Calculated properties

In the lab, bulk NaSbTe2 (alloy, Fm-3m) shows a band gap of 0.47 eV. Within HSE06@PBE, a NaSbTe2(11-20) slab (space group P3m1) (thickness t = 13.0 Å) (remark: doubtful: the cells may differ in a second way, such as a distortion that only some of them made, so their differences needn't come from the stated change) is found to have a theoretical E_g (direct) of 1.104 eV.
Within LDA, a marcasite-type iron diselenide(100) slab (thickness t = 11.7 Å) (remark: doubtful) is found to have a surface energy per unit area of 1.94 J/m^2.
A neutral Ga vacancy (V_Ga) in ordered Al0.75Ga0.25P (space group P-43m) (32-atom simulation cell) was studied in PBE (remark: doubtful: the moment doesn't fit the electron count, so bands are partly filled on this k-mesh), where its theoretical largest E_g near the Fermi energy equals 1.282 eV and its theoretical energy of the lowest unoccupied state relative to the highest occupied state equals 0.000 eV.
Experimentally, Fe (bcc, Im-3m) has a mean surface energy of 2.1 J/m². Within PBEsol, the (110) surface of bcc Fe (space group Im-3m) (13.8 Å film) is found to have a surface energy per unit area of 2.88 J/m^2.
Within PBEsol, a neutral In interstitial in wurtzite InN (space group P63mc) (36-atom cell) is found to have a maximum displacement of a host atom from its unrelaxed position of 1.011 Å.
Within PBE, a CoCuV(100) slab (space group I4mm) (thickness t = 6.0 Å) is found to have a density of states N(E) averaged over approximately E_F ± 0.2 eV of 1.185 states/eV per atom, a near-E_F spin polarization of 7.94 % and a largest on-site spin moment of 1.133 Bohr magnetons.
A neutral Nb vacancy (V_Nb) in BaNb2O6Ta (space group Amm2) (30-atom supercell, referenced to the pure elements) was studied in PBE (remark: doubtful: it includes the strain energy of another functional's geometry), where its formation energy E_f equals -0.32 eV.
A freestanding sheet of ordered W0.5Mo0.5Te2 (space group Pmn21) (2 ML) was studied in LDA, where its work function Φ equals 4.66 eV.
A neutral Ga vacancy (V_Ga) in AlAsGaSb (space group R3m) (28-atom simulation cell) was studied in PW91 (remark: doubtful), where its total magnetic moment per cell equals 0.000 Bohr magnetons and its largest on-site spin moment equals 0.000 Bohr magnetons.
Within rev-vdW-DF2, a substitutional Cr impurity at the Mo site (Cr_Mo) (site 1 of 3) in Mo3S5Se3W (space group Cm) (on 1 of 6 sublattice sites) (remark: doubtful: it includes the strain energy of another functional's geometry) is found to have a ΔE_sub of 0.79 eV.
Within PBE, a freestanding sheet of vanadium disulfide (space group P-3m1) (1-layer) (remark: doubtful: it includes the strain energy of another functional's geometry) is found to have a ΔH_f of -0.87 eV/atom.
CGe3Si2Sn2 (space group Pm) was studied in PBEsol, where its a equals 5.558 Å, its cell parameter along the b axis equals 3.910 Å, its c-axis length equals 7.821 Å and its lattice parameter β (conventional cell) equals 90.25 °.